Simulation summary

As measured, CaB6 (Pm-3m) has a volume of 10.17 Å³/atom (diffraction). CaB6 in Pm-3m was studied in B3LYP, where its average volume per atom equals 10.2 Å³ per atom.